[MACE-MPA-0 (machine-learned potential)] orthorhombic W2TiC2Si (Amm2): cell volume per atom = 12.4 A^3/atom
[r²SCAN] tetragonal Sc4BiSb3Te4 (I4mm): lowest zone-centre optic mode frequency (negative when imaginary) = 41.16 cm⁻¹
[HSE] trigonal LaYO3 (P-3m1): theoretical band gap = 5.52 eV
[DFT-LDA] SnSi5 (I-4m2) (remark: doubtful: the gap is so narrow that the bands may be inverted): directional harmonic mean hole mass ⟨1/m_h*⟩⁻¹ = 0.179 m₀
[SCAN] HfV4Mo3 (P4/mmm): density of states within about 0.2 eV of the Fermi energy = 1.133 states/eV per atom
[HSE] AuPO4 (C2/c): theoretical band gap = 3.52 eV
[r²SCAN] monoclinic Cd2HgMgSSe3 (Pm): theoretical density = 5.440 g/cm^3, mean NN distance = 2.573 Å, a-axis length = 6.960 Å, b lattice parameter = 4.266 Å, cell length c = 7.390 Å, β angle of the conventional unit cell = 90.22 deg
[MACE-MPA-0 (machine-learned potential)] monoclinic K4AuHCl2 (P2/m): bulk elastic modulus = 15 GPa
[r²SCAN] La2CuAuZn4SnGe (Amm2): mean bond length at the Sn site for 5-fold coordination = 2.752 Å
[PET-OMat-S (machine-learned potential)] Ni4BC (P4/mmm): arithmetic mean of the Voigt and Reuss shear moduli = 75.42 GPa, modulus of elasticity (Hill average) = 205.0 GPa, elastic tensor component C11 = 353.3 GPa, elastic tensor component C12 = 270.6 GPa, elastic tensor component C13 = 102.6 GPa, elastic tensor component C33 = 519.9 GPa
[GGA-PBEsol] hexagonal LaAuZn (P-6m2) (remark: without LO-TO splitting): highest Γ-point phonon frequency = 170 cm⁻¹
[BEEF-vdW] cubic RbNa2Bi (Fm-3m): cell volume per atom = 34.3 A^3/atom
[r²SCAN+rVV10] defect chalcopyrite MnGa2S4, (001) plane strained biaxially by +1.5%: theoretical band gap = 2.01 eV; vs experiment: unstrained MnGa2S4 (I-4): band gap 3.47 eV (single crystal, in the basal plane, spectroscopic ellipsometry)
[HSE] orthorhombic Ga5PAs3Sb (Imm2): cell volume per atom = 23.5 A^3/atom
[PET-OMat-S (machine-learned potential)] hexagonal Co3N, under biaxial strain of -2.25% in the (11-20) plane, other dimensions fixed: lowest zone-centre optic mode frequency (negative when imaginary) = 147.6 cm⁻¹
[GGA-PBEsol] tetragonal Pb3Sn2SeTe4 (I4mm), at 6 gigapascals: theoretical band gap = 0.00 eV